Simulation summary

Q: What does PBEsol give for MgCl2 (space group Ibam)?
A: The calculated bandgap energy is 4.82 eV.
When MgCl2 (R-3m) is measured, the band gap is 9.2 eV.

Q: What does LDA give for Y$_{4}$Sb$_{2}$Se$_{3}$ (space group P$\bar{4}$3m) (keeping the Y$_{4}$Sb$_{2}$Te$_{3}$ lattice)?
A: The calculated bandgap energy is 0.21 eV.

Q: What does r2SCAN+D3(BJ) give for Ba$_{2}$Ag$_{2}$PBi (space group P$\bar{6}$m2)?
A: The calculated bandgap energy is 0.00 eV.

Task: estimate the HSE03 result for AlNbO$_{4}$ (space group P$\bar{4}$m2).
Answer: calculated bandgap energy 3.43 eV

Task: estimate the r2SCAN result for ScFe$_{3}$Pt$_{3}$P$_{4}$ (space group Amm2) (AFM stacking of FM (001) layers).
Answer: calculated bandgap energy 0.00 eV

Task: estimate the PBE result for SnGeSi8 (space group R3m) (remark: doubtful: the gap is so narrow that the bands may be crossed or inverted).
Answer: calculated bandgap energy 0.03 eV

Q: What does r2SCAN give for NaFeF$_{3}$ (space group Cmcm) (spin polarisation off)?
A: The calculated bandgap energy is 1.85 eV.

Task: estimate the PBE result for delta2-MoN ([0001]–[11$\bar{2}$0] shear strain: +4.5%).
Answer: calculated bandgap energy 0.00 eV
In the lab, unstrained MoN (phase not stated) shows a band gap of 0 eV (a metal, no gap).

Q: What does r2SCAN give for BaSrHfZrO6 (space group Pmmm)?
A: The calculated bandgap energy is 4.00 eV.

Q: What does GW (G₀W₀@PBE) give for GeSi3 (space group R3m) (at 1.5 GPa)?
A: The calculated bandgap energy is 1.04 eV.

Q: What does PBE+D3(BJ) give for Sb$_{2}$GaPAs$_{2}$ (space group Imm2) (keeping the In$_{2}$GaPAs$_{2}$ lattice)?
A: The calculated bandgap energy is 0.00 eV.

Task: estimate the PBE result for BaSnHf$_{2}$O$_{6}$ (space group P4/mmm).
Answer: calculated bandgap energy 2.82 eV

Task: estimate the GW (G₀W₀@PBE) result for cubic KTaO$_{3}$ (biaxially strained by -3% in the (001) plane).
Answer: calculated bandgap energy 3.55 eV
Experiment gives KTaO3 (Pm-3m) a band gap of 3.5 eV (n-type).

Q: What does LDA (VWN) give for AuGaTe$_{2}$ (space group P$\bar{3}$m1) (keeping the AuAlTe$_{2}$ lattice)?
A: The calculated bandgap energy is 0.00 eV.

Task: estimate the GW (G₀W₀@LDA) result for AlBN$_{2}$ (space group P3m1) (biaxially strained by +3% in the (0001) plane).
Answer: calculated bandgap energy 6.00 eV

Task: estimate the revPBE result for LaCu2Ge2 (space group I4/mmm) (at 8 GPa).
Answer: calculated bandgap energy 0.00 eV

Task: estimate the HSE06+D3(BJ) result for CdAs$_{2}$O$_{6}$ (space group P$\bar{3}$1m).
Answer: calculated bandgap energy 3.97 eV

Q: What does PBEsol+D3(BJ) give for HgZnAsI (space group P3m1) (remark: doubtful: so small a gap may close between the k-points)?
A: The calculated bandgap energy is 0.03 eV.

Task: estimate the HSE06@PBE result for a two-dimensional structure of Sb$_{2}$Se$_{2}$Te (biaxially strained in plane by -1.6%).
Answer: calculated bandgap energy 1.08 eV

Task: estimate the PBE0@PBE result for a sheet of WTe2.
Answer: calculated bandgap energy 2.30 eV

Q: What does PBE give for ordered CdS$_{0.25}$Se$_{0.5}$Te$_{0.25}$ (space group Cm)?
A: The calculated bandgap energy is 0.41 eV.

Task: estimate the HSE06 result for Pb$_{4}$P$_{2}$S$_{5}$Te$_{2}$ (space group R$\bar{3}$m).
Answer: calculated bandgap energy 0.42 eV

Q: What does HSEsol give for a two-dimensional structure of SnBrI (keeping the PbBrI lattice)?
A: The calculated bandgap energy is 2.75 eV.

Task: estimate the PBE+D3(BJ) result for cubic InN (biaxially strained by -2.4% in the (001) plane).
Answer: calculated bandgap energy 0.00 eV
As measured, unstrained InN (zincblende, F-43m) has a band gap of 0.61 eV (direct).

Q: What does PBEsol give for ordered Zr$_{0.5}$Hf$_{0.5}$O$_{2}$ (space group I$\bar{4}$m2) (keeping the ZrTiO$_{4}$ lattice)?
A: The calculated bandgap energy is 4.14 eV.

Q: What does PBEsol give for Hf$_{3}$Ta$_{2}$Al$_{3}$ (space group P6$_{3}$/mcm)?
A: The calculated bandgap energy is 0.00 eV.

Task: estimate the LDA result for ordered W$_{0.5}$Mo$_{0.5}$Se$_{2}$ (space group P$\bar{3}$m1) (keeping the WMoS$_{4}$ lattice).
Answer: calculated bandgap energy 0.52 eV
When W0.5Mo0.5Se2 (monolayer, P63/mmc) is measured, the optical gap is 1.57 eV (monolayer, 300 K, photoluminescence).

Task: estimate the PBEsol+U result for CuZnSn4O10 (space group Amm2).
Answer: calculated bandgap energy 1.10 eV

Task: estimate the PBEsol result for ordered AlP$_{0.25}$As$_{0.75}$ (space group Cm) (-2.25% (001) biaxial strain, out-of-plane dimension fixed).
Answer: calculated bandgap energy 1.45 eV

Q: What does PBE+D3 give for LuF$_{3}$ (space group P$\bar{3}$c1) ([0001] axis strained by +3.6%, remaining dimensions unchanged)?
A: The calculated bandgap energy is 7.89 eV.

Q: What does PBE give for ordered Hf$_{0.25}$Zr$_{0.5}$Ti$_{0.25}$N (space group Imm2) (biaxially strained by +1.5% in the (001) plane)?
A: The calculated bandgap energy is 0.00 eV.

Task: estimate the LDA result for β-GaAlO$_{3}$.
Answer: calculated bandgap energy 3.36 eV
Experimentally, GaAlO3 (alloy, R-3c) has a band gap of 6.45 eV (film, XPS energy-loss onset).